## PdLa₂Ge₂ [#12], neutral antisite Ge on the Pd sublattice, supercell size: 30 atoms
DFT-r2SCAN results
average outward breathing displacement of the defect's nearest neighbours: 0.051 angstrom
largest displacement of a host atom: 0.127 angstrom

## Ga₄V₂Hf(101) [#139], 4.0 Å thick film
HSEsol results
calculated energy band gap: 0.00 eV
observed: bulk Ga4V2Hf (I4/mmm): band gap 0 eV (a metal, no gap)

## Mo₅W₄Nb(110) [#123], 8.9 Å thick film
DFT-HSE06 results
remark: doubtful: it includes the strain energy of another functional's geometry
surface energy per unit area: 3.40 J/m²

## Sc₄SiAsS₂ [#10]
r²SCAN+SOC results
density of states within about 0.4 eV of the Fermi energy: 0.269 states/eV per atom